First-principles data

When Al2 Mo1 Pt1 [P4/mmm] (-2% biaxial strain in the (001) plane) is calculated with r2SCAN-L, the cell volume per atom is 15 Å^3/atom.

We ran LDA on Li1 Na1 O4 Si1 Sr1 [I4̄] and found that its calculated E_g^dir is 4.916 eV.

We ran optB88-vdW on Ba2 Ni3 S5 [Cmmm] and found that its D(E) averaged from about 0.2 eV below to about 0.2 eV above E_F is 0.865 states/eV per atom, its spin polarization near E_F is -20.84 % and its maximum atom-resolved spin moment is 0.387 μB.

We ran HSE06 on Mg2EuAs2 [P-3m1] (-1.5% biaxial strain in the (0001) plane, other dimensions held) and found that its lowest zone-center optical phonon frequency (negative if imaginary) is 99.18 1/cm.

We ran PBEsol on Ca1 Mg2 S3 [Immm] and found that its total (electronic + ionic) dielectric constant is 17.

We ran HSEsol on L10 MnPd [P4/mmm] and found that its cell volume per atom is 15 Å^3/atom. As measured, MnPd (P4/mmm) has a volume of 14.84 Å³/atom (diffraction).

When N1 O1 P1 [I2₁2₁2₁] (+1.6% uniaxial strain along [100], other dimensions held) is calculated with RS-DDH, the calculated band gap is 8.2 eV.

We ran LDA on Fe3Co4Ge [P4/mmm] and found that its calculated band gap is 0.0 eV.